First-principles data

MACE-MPA-0 (machine-learned potential) gives CdHgPBr [Pmm2] (+1.5% uniaxial strain along [010], other dimensions held) (remark: without LO-TO splitting) a highest zone-center phonon of 350 cm-1.

WC predicts that NbTiV2O8 [Pm, #6] has a calculated band gap of 0.00 eV.

HSEsol gives SrTiO3 [P4mm] (at 1.5 GPa) a calculated band gap of 3.24 eV. Measurements on SrTiO3 (perovskite) find a band gap of 3.2 eV (n-type anode, band-gap light photon energy).

DFT (PBEsol) predicts that Ba2TiRuO6 [P4/mmm, #123] (-0.5% biaxial strain in the (001) plane) has a volume of 12.5 Å³/atom.

DFT (PBEsol) gives orthorhombic Co2P a volume of 10.2 Å³/atom. As measured, Co2P (Pnma) has a volume of 10.92 Å³/atom (diffraction).

r2SCAN meta-GGA gives YScO3 [R-3c] a volume of 12.4 Å³/atom.

MACE-MPA-0 (machine-learned potential) predicts that Ba2CdGeO5 [Pmm2] has a volume of 17.6 Å³/atom.

DFT (PBEsol) gives monoclinic WP2 (-1.5% uniaxial strain along [100]) a calculated band gap of 0.00 eV. In the lab, unstrained WP2 (Cmc21) shows a band gap of 0 eV (a metal, no gap).